Simulation summary

CaNi₂Si₂ (I4/mmm, No. 139); DFT (LDA); density of states within about 0.2 eV of the Fermi level 0.565 states/eV per atom
AlB2-type YB2 (P6/mmm), -1.5% biaxial strain in the (10-10) plane; DFT-PBEsol; density of states within about 0.2 eV of the Fermi level 0.328 states/eV per atom; mean Fermi velocity 5.926 10⁵ m/s; Drude plasma energy (mean over directions) 5.291 eV; resistivity times mean free path, ρλ (mean over directions) 11.13 10⁻¹⁶ Ω m²; energy relative to the unstrained cell 7.311 meV/atom; mean in-plane stress, positive in tension -6.815 GPa
titanium diselenide (I4₁/amd, No. 141); DFT (LDA) (remark: doubtful); density of states within about 0.2 eV of the Fermi level 0.396 states/eV per atom
HfWVC₃ (P3m1, No. 156); DFT-PBEsol; density of states within about 0.2 eV of the Fermi level 0.457 states/eV per atom; shear modulus (Hill average) 195.9 GPa; Young's modulus (Hill average) 486.4 GPa; elastic constant C11 555.1 GPa; elastic constant C12 147.8 GPa; elastic constant C13 226.2 GPa
WRuSi (F-43m, No. 216); PW91 (remark: doubtful); density of states within about 0.2 eV of the Fermi level 0.080 states/eV per atom
copper (Fm-3m, No. 225), -1.6% (001) biaxial strain; DFT-PBE; density of states within about 0.2 eV of the Fermi level 0.302 states/eV per atom; mean Fermi velocity 10.93 10⁵ m/s; Drude plasma energy (mean over directions) 8.967 eV; Drude plasma energy (in the basal plane) 8.950 eV; Drude plasma energy (along c) 9.000 eV; resistivity times mean free path, ρλ (mean over directions) 6.711 10⁻¹⁶ Ω m²; vs expt.: unstrained Cu (Fm-3m): plasma energy = 8.9 eV, plasma energy = 8.76 eV (Drude fit to optical data), plasma energy = 8.88 eV (Drude fit to measured dielectric function)
hcp magnesium metal (P6₃/mmc, No. 194); DFT-PBE; density of states within about 0.2 eV of the Fermi level 0.377 states/eV per atom; mean Fermi velocity 9.953 10⁵ m/s; Drude plasma energy (mean over directions) 7.813 eV; Drude plasma energy (in the basal plane) 7.577 eV; Drude plasma energy (along c) 8.265 eV; resistivity times mean free path, ρλ (mean over directions) 9.454 10⁻¹⁶ Ω m²
LaRhGe₃ (I4mm, No. 107); DFT-PBEsol; density of states within about 0.2 eV of the Fermi level 0.330 states/eV per atom; Drude plasma energy (mean over directions) 3.919 eV; Drude plasma energy (in the basal plane) 3.905 eV; Drude plasma energy (along c) 3.948 eV; resistivity times mean free path, ρλ (mean over directions) 19.62 10⁻¹⁶ Ω m²; resistivity times mean free path, ρλ (in the basal plane) 20.17 10⁻¹⁶ Ω m²
kotulskite (palladium monotelluride) (P6₃/mmc, No. 194); AM05; density of states within about 0.2 eV of the Fermi level 0.534 states/eV per atom
TiNbN₂ (P-6m2, No. 187); DFT-PBE; density of states within about 0.2 eV of the Fermi level 0.641 states/eV per atom; mean Fermi velocity 2.344 10⁵ m/s
AuBiIn (F-43m); DFT-PBE; density of states within about 0.2 eV of the Fermi level 0.612 states/eV per atom; mean Fermi velocity 7.994 10⁵ m/s
WZrTi₂N₂ (Amm2, No. 38), fixed HfZrTi₂N₂ cell; DFT-PBE; density of states within about 0.2 eV of the Fermi level 0.604 states/eV per atom
γ-VH2 (Fm-3m), -1.5% biaxial strain in the (001) plane, other dimensions held; DFT-PBEsol; density of states within about 0.2 eV of the Fermi level 0.434 states/eV per atom; mean Fermi velocity 3.669 10⁵ m/s; Drude plasma energy (mean over directions) 5.297 eV; Drude plasma energy (in the basal plane) 5.241 eV; Drude plasma energy (along c) 5.409 eV; resistivity times mean free path, ρλ (mean over directions) 6.928 10⁻¹⁶ Ω m²
vanadium aluminum carbide MAX phase (P6₃/mmc, No. 194); DFT-PBEsol; density of states within about 0.2 eV of the Fermi level 0.548 states/eV per atom
Nb₂HfC (P6₃/mmc, No. 194); DFT-PBEsol; density of states within about 0.2 eV of the Fermi level 1.002 states/eV per atom
NbTi₂C₃ (P-3m1, No. 164); DFT-PBEsol; density of states within about 0.2 eV of the Fermi level 0.277 states/eV per atom; Drude plasma energy (mean over directions) 5.036 eV; Drude plasma energy (in the basal plane) 4.854 eV; Drude plasma energy (along c) 5.383 eV; resistivity times mean free path, ρλ (mean over directions) 11.96 10⁻¹⁶ Ω m²; resistivity times mean free path, ρλ (in the basal plane) 12.98 10⁻¹⁶ Ω m²
H-phase Ti₂CS, -2% (0001) biaxial strain; DFT-r2SCAN; density of states within about 0.2 eV of the Fermi level 0.225 states/eV per atom; energy relative to the unstrained cell 12.70 meV/atom; mean in-plane stress, positive in tension -8.437 GPa
PdCu₂Sn (P-6m2, No. 187); DFT-PBEsol; density of states within about 0.2 eV of the Fermi level 0.457 states/eV per atom; mean Fermi velocity 7.515 10⁵ m/s; Drude plasma energy (mean over directions) 7.353 eV; Drude plasma energy (in the basal plane) 7.391 eV; Drude plasma energy (along c) 7.278 eV; resistivity times mean free path, ρλ (mean over directions) 8.153 10⁻¹⁶ Ω m²
rock-salt zirconium monocarbide (Fm-3m, No. 225); DFT-PBEsol; density of states within about 0.2 eV of the Fermi level 0.154 states/eV per atom; mean Fermi velocity 5.585 10⁵ m/s; Drude plasma energy (mean over directions) 3.169 eV; resistivity times mean free path, ρλ (mean over directions) 31.45 10⁻¹⁶ Ω m²
face-centered cubic palladium, +1.5% (001) biaxial strain; WC; density of states within about 0.2 eV of the Fermi level 2.141 states/eV per atom; mean Fermi velocity 2.948 10⁵ m/s; Drude plasma energy (mean over directions) 7.360 eV; Drude plasma energy (in the basal plane) 7.366 eV; Drude plasma energy (along c) 7.348 eV; resistivity times mean free path, ρλ (mean over directions) 4.128 10⁻¹⁶ Ω m²; vs expt.: unstrained Pd (Fm-3m): plasma energy = 6.5 eV (crystalline, Drude fit), plasma energy = 5.5 eV, plasma energy = 5.46 eV (Drude fit by eye to infrared optical constants)
TaSi2 (P6222), on the lattice of CrSi2; DFT-PBEsol; density of states within about 0.2 eV of the Fermi level 0.355 states/eV per atom
hcp zinc, at a pressure of 12 GPa; DFT-r2SCAN; density of states within about 0.2 eV of the Fermi level 0.174 states/eV per atom
Ti2NbCN2 (I4mm); DFT-PBEsol; density of states within about 0.2 eV of the Fermi level 0.318 states/eV per atom; shear modulus (Hill average) 191.0 GPa; Young's modulus (Hill average) 471.8 GPa; elastic constant C11 545.4 GPa; elastic constant C12 254.8 GPa; elastic constant C13 119.5 GPa
TiW₃ (P4/mmm, No. 123); DFT-PBE; density of states within about 0.2 eV of the Fermi level 0.680 states/eV per atom; mean Fermi velocity 6.059 10⁵ m/s